DFT results

Calculations on delafossite copper aluminum oxide (R-3m) with PET-OMat-S (machine-learned potential) (remark: without LO-TO splitting) yield a top optical phonon of 729 cm⁻¹. Measurements on CuAlO2 (R-3m) find a highest zone-centre phonon of 773 cm⁻¹ (delafossite 3R, powder, 300 K, Raman spectroscopy).
With SevenNet-0+D3(BJ) (machine-learned potential), we obtain for ordered K0.5Li0.5TaO3 (R3) (remark: without LO-TO splitting) a top optical phonon of 931 cm⁻¹.